{"formula": "CdHg2Zn2O5", "sg": "R3m", "xc": "r²SCAN", "formation energy per atom [eV atom⁻¹]": -0.92}
{"formula": "Al5BN6", "sg": "P31m, #157", "xc": "HSE06", "calculated energy gap [eV]": 6.00}
{"formula": "SrMg6Al2", "sg": "P4/mmm, #123", "xc": "HSE06", "density of states within about 0.2 eV of the Fermi energy [states/eV per atom]": 0.297}
{"formula": "MgHfZnGa", "sg": "Pmmm, #47", "case": "+0.75% biaxial strain in the (010) plane", "xc": "r²SCAN", "remark": "without LO-TO splitting", "maximum zone-center phonon frequency (no LO-TO splitting) [cm⁻¹]": 294}
{"formula": "BeZnGe2As4", "sg": "I-4, #82", "xc": "WC", "calculated energy gap [eV]": 0.55}
{"formula": "Ca2Ga2Se5", "sg": "P-3m1, #164", "xc": "r²SCAN+D3(BJ)", "direction-averaged hole mass mh (harmonic mean) [m0]": 0.524}
{"formula": "WSSe", "sg": "R3m, #160", "case": "at 6 GPa", "xc": "PBEsol on HSE06 bands+SOC", "mean mobility of electrons over crystal directions at 300 K [cm²/(V s)]": 983.9, "in-plane (basal) electron mobility at 300 K [cm²/(V s)]": 866.4, "electron mobility (∥ c, 300 K) [cm²/(V s)]": 1219, "Tr(μh)/3 at T = 300 K [cm²/(V s)]": 742.5, "mobility of holes parallel to the basal plane at T = 300 K [cm²/(V s)]": 939.3, "hole mobility along the c axis at 300 K [cm²/(V s)]": 348.8}
{"formula": "ScMoV4", "sg": "F-43m, #216", "xc": "r²SCAN", "density of states within about 0.2 eV of the Fermi energy [states/eV per atom]": 1.908}
{"formula": "double perovskite Ba2ScNbO6", "sg": "Fm-3m", "case": "at 8 GPa", "xc": "PBE0", "calculated min. direct gap [eV]": 5.064}
{"formula": "Sn3Zn3Te5Se", "sg": "Cm, #8", "xc": "HSE06", "calculated energy gap [eV]": 0.54}
{"formula": "K3ScNb2O8", "sg": "P-3m1", "xc": "r²SCAN", "ρ [g/cm3]": 3.461, "mean nearest-neighbour (NN) spacing [Å]": 2.035, "cell parameter a [Å]": 5.929, "length of lattice vector c [Å]": 7.502, "⟨dNN⟩ (Sc site, 6-fold coordination) [Å]": 2.117}
{"formula": "As4Te4SeS", "sg": "P2/m, #10", "xc": "rVV10", "me* [m0]": 0.08}
{"formula": "TiRuAl", "sg": "P-62m, #189", "xc": "PBEsol", "bulk modulus K [GPa]": 176}
{"formula": "Cu2PS4", "sg": "I-42m", "case": "-1.2% biaxial strain in the (001) plane", "xc": "r²SCAN+D3(BJ)-ATM", "V/N [Å^3/atom]": 18.7}
{"formula": "KRbAg2O4", "sg": "Amm2, #38", "case": "at 5 GPa", "xc": "LAK", "calculated min. direct gap [eV]": 1.632}
{"formula": "SrPdCu4", "sg": "P-6m2", "xc": "PBEsol", "lowest zone-centre optic mode frequency (negative when imaginary) [cm⁻¹]": 79.18}
{"formula": "Mg2SnGeO6", "sg": "R3, #146", "xc": "PBEsol", "me* [m0]": 0.31}
{"formula": "ZrV2C2", "sg": "R-3m, #166", "case": "on the lattice of TaV2C2", "xc": "r²SCAN", "density of states within about 0.2 eV of the Fermi energy [states/eV per atom]": 0.387}
{"formula": "In2Al2N3As", "sg": "Pmm2, #25", "xc": "HSE06", "density of states within about 0.2 eV of the Fermi energy [states/eV per atom]": 0.089}
{"formula": "BaFeRhP2", "sg": "I-4m2, #119", "xc": "PBEsol", "density of states within about 0.2 eV of the Fermi energy [states/eV per atom]": 0.444, "shear modulus (VRH average) [GPa]": 59.20, "Hill-averaged Young's modulus [GPa]": 148.2, "elastic stiffness coefficient c11 [GPa]": 208.5, "elastic stiffness coefficient c12 [GPa]": 77.35, "elastic stiffness coefficient c13 [GPa]": 57.37}
{"formula": "CsSrInBr6", "sg": "P312", "case": "on the lattice of CsSrInCl6", "xc": "r²SCAN", "mean nearest-neighbour (NN) spacing [Å]": 2.781, "average Br-site bond length (first coordination sphere) [Å]": 2.671}
{"formula": "MnP-type NiSi", "sg": "Pnma", "xc": "MS-PBEl", "remark": "doubtful", "density of states within about 0.2 eV of the Fermi energy [states/eV per atom]": 0.226}
{"formula": "ZrSn3S3Se5", "sg": "P3m1, #156", "xc": "rev-vdW-DF2", "calculated energy gap [eV]": 0.47}
{"formula": "Ga4SnO8", "sg": "C2/m, #12", "xc": "PBEsol", "lowest zone-centre optic mode frequency (negative when imaginary) [cm⁻¹]": 102.2, "orientationally averaged electronic relative permittivity εr,∞": 4.021, "static refractive index n(0) averaged over directions": 2.005}
{"formula": "ordered Cu2Te0.5Se2.5", "sg": "I4/m, #87", "xc": "SevenNet-l3i5 (machine-learned potential)", "lowest zone-centre optic mode frequency (negative when imaginary) [cm⁻¹]": 51.32}
{"formula": "Rb3RhH6", "sg": "Fm-3m, #225", "case": "-2.4% uniaxial strain along [110], other dimensions held", "xc": "HSE06", "calculated min. direct gap [eV]": 4.651}
{"formula": "W7Ge", "sg": "Pm-3, #200", "xc": "MACE-MPA-0 (machine-learned potential)", "remark": "without LO-TO splitting", "maximum zone-center phonon frequency (no LO-TO splitting) [cm⁻¹]": 193}
{"formula": "Au2AgIn2Sn", "sg": "P-4m2, #115", "xc": "PET-OMAD-S (machine-learned potential)", "lowest zone-centre optic mode frequency (negative when imaginary) [cm⁻¹]": 34.63}
{"formula": "LuSi2NbO8", "sg": "I-4, #82", "xc": "PET-OMat-S+D3(BJ) (machine-learned potential)", "remark": "without LO-TO splitting", "maximum zone-center phonon frequency (no LO-TO splitting) [cm⁻¹]": 864}
{"formula": "GaB2N2P", "sg": "P3m1, #156", "xc": "HSE06", "remark": "doubtful: it includes the strain energy of another functional's geometry", "formation energy per atom [eV atom⁻¹]": -0.13}
{"formula": "RbKNb2O6", "sg": "I4mm, #107", "xc": "r²SCAN+rVV10", "remark": "doubtful", "direction-averaged hole mass mh (harmonic mean) [m0]": 1.480}
{"formula": "CsIO3", "sg": "Pmn2_1, #31", "xc": "HLE17", "calculated energy gap [eV]": 3.84, "measured": "CsIO3 (R3m): band gap 4.2 eV (powder)"}